Bi2CaMg2 (space group P-3m1, No. 164) by PBEsol => bulk modulus K 38 GPa; vs observed: bulk modulus = 37 GPa (synchrotron XRD in a diamond anvil cell)
monoclinic caustic soda by AM05 => bulk modulus K 23 GPa
Lu3ZrS4 (space group Pm-3m) by PBE => bulk modulus K 108 GPa
GeSi (space group P3m1, No. 156) by PBEsol => bulk modulus K 82 GPa